Calculated properties

* S2MoO9 in P-3m1: MACE-MPA-0 (machine-learned potential) compression modulus 149 GPa
* PSe2Te2V in P2/m: PBE+D3(BJ) magnetization M 0.00 μB per atom
* Ag3Na3Se4Tl2 in Cm: RPBE (remark: doubtful) directionally averaged hole effective mass (harmonic mean) 0.870 mₑ
* YNbO4 in I-4m2, +1.2% biaxial strain in the (100) plane: GGA-PBEsol mean atomic volume 14.8 Å3/atom [measured: unstrained YNbO4 (C2/c): volume = 12.36 Å³/atom (diffraction)]
* AgAu in P63/mmc: PET-MAD-S 1.6 (machine-learned potential) mean atomic volume 21.1 Å3/atom
* GaMn3N in Pm-3m, +1.6% (001) biaxial strain: GGA-PBEsol density of electronic states g(E) within roughly 0.2 eV on either side of the Fermi level 0.701 states/eV per atom, electron spin polarization in an energy window around E_F -29.03 %, largest local magnetic moment (spin contribution) 1.047 μ_B, elastic strain energy 9.015 meV/atom, ⟨σ_∥⟩ (tension positive) 8.533 GPa [measured: unstrained GaMn3N (cubic, Pm-3m): ordered moment = 2.34 μB (for Mn, 4.2 K)]
* PdPtTe2 in P-3m1, pressure: 1 GPa: GGA-PBEsol density of electronic states g(E) within roughly 0.2 eV on either side of the Fermi level 0.524 states/eV per atom
* ilmenite-type MnO3Sn, -2.25% (0001) biaxial strain: GGA-PBE magnetization M 0.00 μB per atom
* InP, uniaxial strain ε = -2% along [110]: Vashishta (force field) minimum optical phonon frequency ω_min at the Γ point (imaginary modes negative) 323.8 cm⁻¹
* Al2TaNbO8 in Cm: SevenNet-l3i5 (machine-learned potential) minimum optical phonon frequency ω_min at the Γ point (imaginary modes negative) 99.75 cm⁻¹
* In2Ga3AlN6 in Pm: PET-OMat-S (machine-learned potential) Debye characteristic temperature from elastic data 534.0 K
* I6Na2Pt in Fm-3m: PET-OMat-S (machine-learned potential) minimum optical phonon frequency ω_min at the Γ point (imaginary modes negative) -68.01 cm⁻¹
* Ag4PdNiSn2 in Pm: GGA-PBEsol enthalpy of formation -0.09 eV per atom
* BaCs2I6Sn in P4/m: rSCAN theoretical energy band gap 1.74 eV
* F2HNa in R-3m, uniaxial strain ε = -3.6% along [0001]: PBE+D3(BJ) (remark: doubtful) minimum optical phonon frequency ω_min at the Γ point (imaginary modes negative) 156.6 cm⁻¹
* Ba3PbS4 in Pm-3m: GGA-PBEsol C44 16.83 GPa, VRH Poisson's ratio 0.273, polycrystalline longitudinal elastic wave velocity v_l 4.043 km/s, aggregate shear-wave velocity V_S 2.258 km/s, Debye characteristic temperature from elastic data 239.5 K
* NbO6Pb2Ti in P4/mmm, pressure: 5 GPa: WC density of electronic states g(E) within roughly 0.2 eV on either side of the Fermi level 0.229 states/eV per atom
* In4Ga4S3Se5 in P3m1, +6.75% shear strain between [1-100] and [0001]: r2SCAN+D3(BJ) (remark: doubtful: the cell's symmetry or starting geometry may have kept it from a lower structure) CBM effective mass 0.16 mₑ
* ScBiO2Te in I4mm: GW (G0W0 from PBE) theoretical minimum direct band gap 2.457 eV
* ordered Cd0.75Zn0.25Cl2, nanosheet: DFT-LDA unit-cell edge length a 3.669 Å, cell parameter along the b axis 12.77 Å, average distance from each atom to its closest neighbor 2.511 Å, vertical distance between the top and bottom atoms 2.981 Å
* Fe2GaIr in Fm-3m: GGA-PBEsol density of electronic states g(E) within roughly 0.2 eV on either side of the Fermi level 1.128 states/eV per atom, average Fermi velocity 2.758 10⁵ m/s, electron spin polarization in an energy window around E_F -49.56 %, largest local magnetic moment (spin contribution) 2.205 μ_B
* monoclinic AlGaO3: r²SCAN theoretical energy band gap 3.63 eV [measured: AlGaO3 (alloy, R-3c): band gap = 6.45 eV (film, XPS energy-loss onset)]
* ordered Ge0.75Si0.25O2 in P2, +1% (001) biaxial strain: r²SCAN unit-cell edge length a 4.296 Å, cell parameter along the b axis 5.315 Å, length of lattice vector c 4.677 Å, ρ 5.815 g/cc, average distance from each atom to its closest neighbor 1.826 Å, shortest Ge–neighbor distance in the first coordination shell 1.846 Å
* ordered HTa0.5Nb0.5O3 in R-3: SevenNet-l3i5 (machine-learned potential) enthalpy of formation -1.91 eV per atom
* otavite (CdCO3) in R-3c, -3.6% biaxial strain in the (10-10) plane: GGA-PBE ε(0) 10.9
* HfO8SiZr2 in Amm2: r2SCAN+rVV10 CBM effective mass 0.84 mₑ
* Ge2Pd3PtSi2 in Pm, with the lattice vectors of Pd3NiGe2Si2: AM05 density of electronic states g(E) within roughly 0.2 eV on either side of the Fermi level 0.281 states/eV per atom
* GaIn2P3 in P3m1: GGA-PBE Debye characteristic temperature from elastic data 322.1 K
* Al5Co2 in P63/mmc: GGA-PBE ρ 4.339 g/cc, average distance from each atom to its closest neighbor 2.384 Å, unit-cell edge length a 7.674 Å, length of lattice vector c 7.587 Å, Co-site bond distance averaged over the first neighbor shell 2.593 Å [measured: density = 4.329 g/cm³ (X-ray), a = 7.656, c = 7.593 Å (D8_11)]
* CaGa2 in I41/amd: GGA-PBEsol (remark: doubtful) length of lattice vector c 14.93 Å
* Ag3Sn in Pm-3m: MACE-MPA-0 (machine-learned potential) mean atomic volume 19.6 Å3/atom [measured: Ag3Sn (Pmmn): volume = 18.49 Å³/atom (diffraction)]
* InTe in P-6m2, with the lattice vectors of InSe: PBE+D3(BJ) minimum optical phonon frequency ω_min at the Γ point (imaginary modes negative) 17.72 cm⁻¹